{"compound": "Ga4AlN2As3", "space_group": "R3m, no. 160", "system": "under biaxial strain of +1% in the (0001) plane", "method": "DFT (r2SCAN)", "a-axis length [Å]": 3.730, "c [Å]": 45.27, "mass per unit volume [g cm⁻³]": 5.101, "average distance from each atom to its closest neighbor [Å]": 2.152, "minimum first-shell coordination distance d_min of Al [Å]": 1.870, "distance from Al to its farthest first-shell neighbor [Å]": 1.870}
{"compound": "corundum-type V2O3", "system": "+1.6% axial strain in the [0001] direction", "method": "DFT (r2SCAN)", "a-axis length [Å]": 4.945, "c [Å]": 14.24, "mass per unit volume [g cm⁻³]": 4.954, "average distance from each atom to its closest neighbor [Å]": 1.973, "minimum first-shell coordination distance d_min of O [Å]": 1.973, "distance from O to its farthest first-shell neighbor [Å]": 2.069, "measured": "unstrained V2O3 (corundum, R-3c): a = 4.952, c = 14.003 Å (single crystal, metallic phase); unstrained V2O3 (karelianite, R-3c): density = 5.0216 g/cm³ (X-ray density)"}
{"compound": "β-GaN", "system": "-1.5% axial strain in the [111] direction", "method": "DFT (r2SCAN)", "a-axis length [Å]": 4.492, "mass per unit volume [g cm⁻³]": 6.136, "average distance from each atom to its closest neighbor [Å]": 1.936, "minimum first-shell coordination distance d_min of Ga [Å]": 1.936, "distance from Ga to its farthest first-shell neighbor [Å]": 1.948, "mean lateral strain ε_lat [%]": 0.275, "measured": "unstrained GaN (zincblende, F-43m): a = 4.5 Å (298 K), density = 6.095 g/cm³"}
{"compound": "Al5P4Sb", "space_group": "R3m, no. 160", "method": "DFT (r2SCAN)", "a-axis length [Å]": 3.963, "c [Å]": 48.75, "mass per unit volume [g cm⁻³]": 2.860, "average distance from each atom to its closest neighbor [Å]": 2.392, "minimum first-shell coordination distance d_min of Sb [Å]": 2.552, "distance from Sb to its farthest first-shell neighbor [Å]": 2.650}
{"compound": "Cd3HgSb4As4", "space_group": "R3m, no. 160", "system": "under biaxial strain of +1.5% in the (0001) plane", "method": "DFT (r2SCAN)", "a-axis length [Å]": 7.937, "c [Å]": 17.25, "mass per unit volume [g cm⁻³]": 7.010, "average distance from each atom to its closest neighbor [Å]": 2.840, "minimum first-shell coordination distance d_min of Cd [Å]": 2.949, "distance from Cd to its farthest first-shell neighbor [Å]": 3.247}
{"compound": "MgMnCr4Se8", "space_group": "F-43m", "method": "DFT (r2SCAN)", "a-axis length [Å]": 10.69, "mass per unit volume [g cm⁻³]": 5.002, "average distance from each atom to its closest neighbor [Å]": 2.532}
{"compound": "Sn2Ge2S3Se", "space_group": "Cm, no. 8", "system": "under biaxial strain of +1% in the (001) plane", "method": "DFT (PBEsol)", "a-axis length [Å]": 13.43, "unit cell dimension b [Å]": 3.989, "c [Å]": 6.873, "mass per unit volume [g cm⁻³]": 5.104, "average distance from each atom to its closest neighbor [Å]": 2.620, "minimum first-shell coordination distance d_min of Ge [Å]": 2.473}
{"compound": "InGaN2", "space_group": "R-3m", "system": "at 3 GPa", "method": "DFT (r2SCAN)", "a-axis length [Å]": 3.128, "c [Å]": 15.41, "mass per unit volume [g cm⁻³]": 8.108, "average distance from each atom to its closest neighbor [Å]": 2.183, "minimum first-shell coordination distance d_min of In [Å]": 2.288, "distance from In to its farthest first-shell neighbor [Å]": 2.288}
{"compound": "Ta2RuCu", "space_group": "Cmmm, no. 65", "method": "DFT (r2SCAN)", "a-axis length [Å]": 5.572, "unit cell dimension b [Å]": 7.331, "c [Å]": 2.997, "mass per unit volume [g cm⁻³]": 14.29, "average distance from each atom to its closest neighbor [Å]": 2.747}
{"compound": "Sn3SiO8", "space_group": "Cmmm", "method": "DFT (r2SCAN)", "a-axis length [Å]": 6.521, "unit cell dimension b [Å]": 6.535, "c [Å]": 6.167, "mass per unit volume [g cm⁻³]": 6.473, "average distance from each atom to its closest neighbor [Å]": 1.906}
{"compound": "YAgSn2S4", "space_group": "P2/m, no. 10", "system": "+2% axial strain in the [001] direction", "method": "DFT (r2SCAN)", "a-axis length [Å]": 6.789, "unit cell dimension b [Å]": 4.003, "c [Å]": 7.253, "mass per unit volume [g cm⁻³]": 5.022, "average distance from each atom to its closest neighbor [Å]": 2.811, "minimum first-shell coordination distance d_min of Y [Å]": 2.772}
{"compound": "In4AlP4As", "space_group": "Imm2, no. 44", "system": "under biaxial strain of +1.5% in the (010) plane", "method": "hybrid DFT (HSE06)", "a-axis length [Å]": 4.194, "unit cell dimension b [Å]": 4.104, "c [Å]": 29.74, "mass per unit volume [g cm⁻³]": 4.444, "average distance from each atom to its closest neighbor [Å]": 2.531, "minimum first-shell coordination distance d_min of Al [Å]": 2.449}
{"compound": "Nb2AlC", "space_group": "R-3m, no. 166", "system": "under biaxial strain of +3% in the (0001) plane", "method": "DFT (r2SCAN)", "a-axis length [Å]": 3.209, "c [Å]": 20.66, "mass per unit volume [g cm⁻³]": 6.078, "average distance from each atom to its closest neighbor [Å]": 2.379, "minimum first-shell coordination distance d_min of Nb [Å]": 2.198, "distance from Nb to its farthest first-shell neighbor [Å]": 2.198, "measured": "unstrained Nb2AlC (P63/mmc): density = 6.44 g/cm³ (ceramic)"}
{"compound": "MgCd5S6", "space_group": "Cm, no. 8", "method": "DFT (r2SCAN)", "a-axis length [Å]": 7.152, "unit cell dimension b [Å]": 12.39, "c [Å]": 7.153, "mass per unit volume [g cm⁻³]": 4.327, "average distance from each atom to its closest neighbor [Å]": 2.505, "β angle of the conventional unit cell [°]": 109.5}
{"compound": "CrB-type NbB", "space_group": "Cmcm", "method": "DFT (r2SCAN)", "a-axis length [Å]": 3.298, "unit cell dimension b [Å]": 8.744, "c [Å]": 3.167, "mass per unit volume [g cm⁻³]": 7.542, "average distance from each atom to its closest neighbor [Å]": 2.146, "minimum first-shell coordination distance d_min of Nb [Å]": 2.409, "measured": "a = 3.297, b = 8.722, c = 3.165 Å (on the paper's own axes), density = 7.6 g/cm³ (Bf, orthorhombic)"}
{"compound": "InBNP", "space_group": "R3m", "system": "at 15 GPa", "method": "DFT (r2SCAN)", "a-axis length [Å]": 3.263, "c [Å]": 16.54, "mass per unit volume [g cm⁻³]": 5.574, "average distance from each atom to its closest neighbor [Å]": 1.775, "minimum first-shell coordination distance d_min of B [Å]": 1.505, "distance from B to its farthest first-shell neighbor [Å]": 1.505}
{"compound": "thortveitite-type In2Ge2O7", "space_group": "C2/m, no. 12", "method": "DFT (PBEsol)", "a-axis length [Å]": 6.654, "unit cell dimension b [Å]": 8.868, "c [Å]": 4.960, "mass per unit volume [g cm⁻³]": 5.649, "average distance from each atom to its closest neighbor [Å]": 1.823, "β angle of the conventional unit cell [°]": 102.1, "measured": "a = 6.647, b = 8.773, c = 4.918 Å (300 K, X-ray diffraction, on the paper's own axes)"}
{"compound": "hcp In", "space_group": "P6_3/mmc, no. 194", "method": "DFT (PBEsol)", "remark": "doubtful: the k-mesh, or the interpolation on it, may be too coarse", "a-axis length [Å]": 3.360, "c [Å]": 5.270}
{"compound": "TiCoAl5", "space_group": "P4/mmm, no. 123", "method": "DFT (r2SCAN)", "a-axis length [Å]": 4.029, "c [Å]": 6.496, "mass per unit volume [g cm⁻³]": 3.806, "average distance from each atom to its closest neighbor [Å]": 2.513}
{"compound": "CsKAuCl", "space_group": "R3m, no. 160", "method": "DFT (r2SCAN)", "a-axis length [Å]": 4.747, "c [Å]": 24.18, "mass per unit volume [g cm⁻³]": 4.271, "average distance from each atom to its closest neighbor [Å]": 3.316, "mean separation ⟨d⟩ between potassium and its 6 closest neighbors [Å]": 3.289}
{"compound": "Cu2CdSiS4", "space_group": "I-42m, no. 121", "method": "DFT (r2SCAN)", "a-axis length [Å]": 5.460, "c [Å]": 10.24, "mass per unit volume [g cm⁻³]": 4.305, "average distance from each atom to its closest neighbor [Å]": 2.235, "measured": "Cu2CdSiS4 (orthorhombic, Pmn21): density = 4.27 g/cm³ (X-ray density)"}
{"compound": "MgZnPbSnS4", "space_group": "P2/m, no. 10", "system": "+1.2% axial strain in the [010] direction", "method": "DFT (r2SCAN)", "a-axis length [Å]": 6.691, "unit cell dimension b [Å]": 3.917, "c [Å]": 6.864, "mass per unit volume [g cm⁻³]": 5.310, "average distance from each atom to its closest neighbor [Å]": 2.684, "minimum first-shell coordination distance d_min of Pb [Å]": 2.944}
{"compound": "Zn4SSe2Te", "space_group": "I-42m", "method": "DFT (r2SCAN)", "a-axis length [Å]": 5.710, "c [Å]": 11.39, "mass per unit volume [g cm⁻³]": 5.176, "average distance from each atom to its closest neighbor [Å]": 2.413, "minimum first-shell coordination distance d_min of Te [Å]": 2.611, "distance from Te to its farthest first-shell neighbor [Å]": 2.611}
{"compound": "LaHfGa2", "space_group": "Cmmm, no. 65", "method": "DFT (r2SCAN)", "a-axis length [Å]": 5.082, "unit cell dimension b [Å]": 5.090, "c [Å]": 6.826, "mass per unit volume [g cm⁻³]": 8.592, "average distance from each atom to its closest neighbor [Å]": 2.888, "mean separation ⟨d⟩ between hafnium and its 8 closest neighbors [Å]": 2.879}